gallium sesquitelluride in Cc, #9 by vdW-DF-cx => formation energy -0.27 eV/atom; vs experimental value: Ga2Te3 (α, F-43m): formation enthalpy = -239 kJ/mol
FeGaO6Y2 in P2_1/c, #14 by Meep, on r2SCAN+U with the gap of HSE06 => wire-grid extinction ratio at 248 nm 10.6 dB, wire-grid transmittance at 248 nm 68 %
Ba2Cu2S5Th in C2/m, #12 by HSE => lattice thermal conductivity in its best direction at 300 K by the Boltzmann equation in HSE06 2.03 W/(m K), share of the lattice thermal conductivity in HSE06 at 300 K that is left in grains of 50 nm 69.5 %
inverse Heusler CoFe2Si in F-43m, #216 by r²SCAN => largest atomic moment 2.81 μB, magnetisation 1.42 T, size of the spin polarisation at Fermi level 13 %, lead of parallel spins over the best other order 126 meV per magnetic atom; vs experimental value: saturation moment per atom = 1.248 μB (inverse Heusler Xa (Hg2CuTi type))
Ni2P4Sr (001) in Fddd, #70, no spin by r²SCAN => surface energy 0.83 J/m2
Ag2CaZn3 in P6/mmm, #191 by r²SCAN => phonon-limited resistivity at 300 K along the best direction in r2SCAN 9.19 μΩ cm, ratio of the highest to the lowest resistivity by direction in r2SCAN 1.69, phonon-limited resistivity at 77 K by Ziman's formula in r2SCAN 2.53 μΩ cm, rise of the phonon-limited resistivity with temperature at 300 K in r2SCAN 0.347 % per K, Drude lifetime of the electrons at 300 K 8.5 fs, plasma energy in r2SCAN 6.76 eV
Co2FeNi8 in C2/m, #12 by r²SCAN => formation energy -0.04 eV/atom
MgMn6Sn6 in P6/mmm, #191 by r²SCAN => shear modulus 43 GPa, Young's modulus 105 GPa
Co3Fe2Si in P-3m1, #164 by r²SCAN => bulk modulus 213 GPa
PdTiZr in Amm2, #38 by r²SCAN => formation energy -0.42 eV/atom
BaCo2N2 in I4/mcm, #140 by r2SCAN+rVV10 (remark: the magnetic order is undecided) => largest atomic moment 0.45 μB, magnetisation 0.00 T, size of the spin polarisation at Fermi level 0.00 %, lead of parallel spins over the best other order -1 meV per magnetic atom
digallium pentatelluride in I4/m, #87 by HSE06 with spin-orbit coupling => excess of the least direct gap over the band gap by HSE06 with spin-orbit coupling 0.04 eV, narrowing of HSE06's band gap by spin-orbit coupling 0.08 eV
AgS2Sc in P-3m1, #164 by r²SCAN => net magnetic moment 0.00 μB/atom
CMo2PrSi2 (103) in P4/mmm, #123 by r²SCAN => work function 3.49 eV
Sb2ZnZr6 in P-62m, #189 by r²SCAN => volume 22.0 Å³/atom
GeNTi2 in P6_3/mmc, #194 by isotropic Eliashberg theory in PBEsol => superconducting temperature by isotropic Eliashberg theory 0.4 K
GeSbZr in P4/nmm, #129 by r²SCAN => density 7.46 g/cm³, energy above competing phases 3 meV/atom, cohesive energy 4.68 eV/atom, states at Fermi level 0.32 per eV per atom
Ac6O12Os in R-3, #148 by r2SCAN with the gap of HSE06, with independent particles => film's extinction coefficient k at 193 nm 0.25, film's refractive index n at 193 nm 2.32
AlMn3Sc2 in C2, #5 by r²SCAN => shear modulus 59 GPa, Young's modulus 138 GPa
As2BeK4 in R-3m, #166 by HSE => calculated least direct gap 1.57 eV
Sr6MgSn(BO3)6 in R-3 by r²SCAN => shear modulus 48 GPa, Young's modulus 121 GPa
BeCuGaSe3 in C222_1, #20 by r²SCAN => net magnetic moment 0.00 μB/atom
N4Sc2Zr3 in C2/m, #12 by linear response in r2SCAN => electron-phonon coupling λ 0.51
AlGa2N3 in Cmc2_1, #36, temperature: 300, grain: 20 by GGA-PBEsol => lattice thermal conductivity along c at 300 K by the Boltzmann equation in PBEsol 116.60 W/(m K)